{"formula": "SnCu", "sg": "R-3m", "xc": "DFT (PBE)", "volume per atom [Å^3/atom]": 19.2, "measured": "SnCu (P63/mmc): volume = 19.33 Å³/atom (diffraction)"}
{"formula": "F5 Mo2", "sg": "#15", "xc": "DFT (PBEsol)", "remark": "not the ground state", "formation energy from the elements [eV/atom]": -1.74}
{"formula": "MnS", "sg": "I-4m2", "case": "+2% biaxial strain in the (001) plane", "xc": "r2SCAN+rVV10", "calculated Eg [eV]": 2.09}
{"formula": "Si3C2Ge", "sg": "Cm", "xc": "PET-MAD-S 1.6 (machine-learned potential)", "ΘD (elastic) [K]": 692.9}
{"formula": "AlB2N3", "sg": "Cm", "xc": "DFT-LDA", "volume per atom [Å^3/atom]": 8.9}
{"formula": "Ag2 Ba1 O2", "sg": "#141", "case": "+1% biaxial strain parallel to (110)", "xc": "PW91", "strain energy Es [meV atom⁻¹]": 1.230, "mean in-plane stress σ∥ (positive = tensile) [GPa]": 1.013}
{"formula": "Mn1 O4 Sn2", "sg": "#227", "xc": "PBE+U", "formation energy from the elements [eV/atom]": -1.66}
{"formula": "C1 Ge11", "sg": "#8", "xc": "DFT-LDA", "calculated Eg [eV]": 0.00}
{"formula": "C1 Fe3 Zn1", "sg": "#221", "case": "+1.6% biaxial strain in (001), no Poisson relaxation", "xc": "DFT (PBE)", "net magnetization [μ_B/atom]": 0.83}
{"formula": "In1 N3 Y2", "sg": "#164", "case": "lattice parameters set to Sc2InN3 values", "xc": "DFT (PBEsol)", "mean NN distance [Å]": 2.255, "mean Y-site bond distance (CN = 6) [Å]": 2.278}
{"formula": "ordered MoSe1.75S0.25", "case": "sheet, in-plane εxx = εyy = -1%", "xc": "Stillinger-Weber (force field)", "strain energy Es [meV atom⁻¹]": 2.675, "average in-plane stress (tensile positive) [N/m]": -1.399}
{"formula": "Mg2PCl", "sg": "P-6m2", "xc": "DFT-LDA", "formation energy from the elements [eV/atom]": -0.96}
{"formula": "ordered Zr0.5Ti0.5N", "sg": "#166", "case": "-1.5% biaxial strain parallel to (0001)", "xc": "DFT (PBEsol)", "ε⊥ (normal to the (0001) plane) [%]": 1.201}
{"formula": "W2Si3C5", "sg": "I-4m2", "xc": "r2SCAN meta-GGA", "length of lattice vector a [Å]": 3.147, "unit cell dimension c [Å]": 23.07, "crystallographic density Dx [g/cc]": 7.443, "mean NN distance [Å]": 1.925}
{"formula": "rock-salt ZnTe", "sg": "Fm-3m", "xc": "DFT (PBEsol)", "crystallographic density Dx [g/cc]": 7.066, "mean NN distance [Å]": 2.830, "length of lattice vector a [Å]": 5.661, "shortest Zn nearest-neighbor distance [Å]": 2.830, "measured": "ZnTe (F-43m): density = 5.7 g/cm³ (300 K)"}
{"formula": "27R-SiC", "sg": "R3m", "xc": "r2SCAN meta-GGA", "formation energy from the elements [eV/atom]": -0.36, "measured": "SiC (phase not stated): formation enthalpy = -65.3 kJ/mol (298 K, marked uncertain)"}